According to GFN1-xTB (tight binding), Ga<sub>3</sub>AlP<sub>3</sub>As (#8) (-1.5% uniaxial strain along [010]) has a cell volume per atom of 22 Å³/atom. At the PET-OMat-S (machine-learned potential) level, hcp Zr shows a cell volume per atom of 23 Å³/atom. Experimentally, it has a volume of 23.28 Å³/atom (diffraction). At the DFT-PBEsol level, InAlPSb (P3m1) shows a cell volume per atom of 27 Å³/atom. At the DFT-PBE level, wurtzite InSb (+3.6% uniaxial strain along [11-20]) shows a cell volume per atom of 37 Å³/atom. In the lab, unstrained InSb (F-43m) shows a volume of 33.85 Å³/atom (diffraction). At the DFT (LDA) level, GeSb<sub>2</sub>Te<sub>4</sub> (#166) (-2.25% uniaxial strain along [1-100]) shows a cell volume per atom of 29 Å³/atom. At the DFT-PBEsol level, Fe<sub>2</sub>Si<sub>3</sub> (#116) shows a cell volume per atom of 12 Å³/atom. At the DFT-PBEsol level, ZrNbCN (#160) shows a cell volume per atom of 11 Å³/atom. At the DFT-PBEsol level, KH<sub>2</sub>PO<sub>3</sub>Te (#8) shows a cell volume per atom of 16 Å³/atom. According to GFN1-xTB (tight binding), Pb<sub>3</sub>SnTe<sub>4</sub> (#123) (+2.4% biaxial strain in the (001) plane) has a cell volume per atom of 30 Å³/atom. At the DFT-PBE level, TiVO<sub>4</sub> (#113) (+1% biaxial strain in the (001) plane) shows a cell volume per atom of 10 Å³/atom. According to DFT-PBE, YSc (#187) has a cell volume per atom of 29 Å³/atom. At the GFN1-xTB (tight binding) level, zinc-blende AlP (#216) (-1.6% biaxial strain in the (001) plane) shows a cell volume per atom of 21 Å³/atom.